Calculations on beta-silicon nitride with GGA-PBEsol yield a volume of 10 Å³ per atom. In the lab, it shows a volume of 10.40 Å³/atom (295 K, diffraction).

Calculations on SnSb2Te4 in No. 166 with DFT-LDA yield a volume of 31 Å³ per atom. Measurements on it find a volume of 31.94 Å³/atom (diffraction).

With MACE-MPA-0 (machine-learned potential), we obtain for MoCr2Si6 in No. 21 a volume of 13 Å³ per atom.

With GFN1-xTB (tight binding), we obtain for Ga3Al3As2P4 in No. 8 a volume of 22 Å³ per atom.

Calculations on HgZnSeTe in No. 156 with GGA-PBEsol yield a volume of 28 Å³ per atom.

Calculations on YInN2 in No. 123 with GGA-PBEsol yield a volume of 14 Å³ per atom.

With PBE+D3(BJ), we obtain for cubic ceria a volume of 13 Å³ per atom. When CeO2 (Fm-3m) is measured, the volume is 13.18 Å³/atom (298 K, diffraction).

With SevenNet-0 (machine-learned potential), we obtain for ScInGa2N4 in No. 10 a volume of 11 Å³ per atom.

With SevenNet-0+D3(BJ) (machine-learned potential), we obtain for MgZnCl4 in No. 12 a volume of 22 Å³ per atom.

With PET-OMat-S (machine-learned potential), we obtain for L10 MgIn (remark: doubtful: it relaxed to a cell whose proportions differ from the given one's by over 8%) a volume of 23 Å³ per atom. In experiments on MgIn (P4/mmm), the volume is 23.03 Å³/atom (diffraction).

With GGA-PBEsol, we obtain for WMoGeSi3 in No. 99 a volume of 14 Å³ per atom.

Calculations on W2MoSi6 in No. 12 with GGA-PBEsol yield a volume of 13 Å³ per atom.

With GGA-PBE, we obtain for SiGe in Cm a volume of 22 Å³ per atom.

With PBE+D3(BJ), we obtain for zincblende zinc selenide a volume of 23 Å³ per atom. In experiments on ZnSe (F-43m), the volume is 22.76 Å³/atom (diffraction).

With PET-OMat-S (machine-learned potential), we obtain for scheelite-type BaMoO4 in I41/a a volume of 17 Å³ per atom. As measured, it has a volume of 16.67 Å³/atom (298 K, diffraction).

With rigid-ion Morse (force field), we obtain for zincblende magnesium oxide a volume of 12 Å³ per atom. In experiments on MgO (Fm-3m), the volume is 9.28 Å³/atom (77 K, diffraction).

With r2SCAN meta-GGA, we obtain for delta-tungsten mononitride in No. 187 a volume of 10 Å³ per atom. As measured, WN (P-6m2) has a volume of 10.23 Å³/atom (diffraction).

With GGA-PBEsol, we obtain for ZrTiO4 (zirconium titanate) in No. 12 a volume of 13 Å³ per atom.

With GGA-PBEsol, we obtain for SnGeSi4 in No. 2 a volume of 22 Å³ per atom.

Calculations on NaAgLi2Se2 in No. 115 with PET-OMat-S (machine-learned potential) yield a volume of 22 Å³ per atom.

With GGA-PBE, we obtain for TiGeSi in No. 13 a volume of 15 Å³ per atom.

Calculations on TiO2 (titanium dioxide) in No. 62 with GGA-PBEsol yield a volume of 17 Å³ per atom. In the lab, TiO2 (P42/mnm) shows a volume of 10.38 Å³/atom (diffraction).

With WC, we obtain for W2Ag in No. 69 a volume of 16 Å³ per atom.

With SevenNet-0+D3(BJ) (machine-learned potential), we obtain for SrHfNb2O8 in No. 8 a volume of 14 Å³ per atom.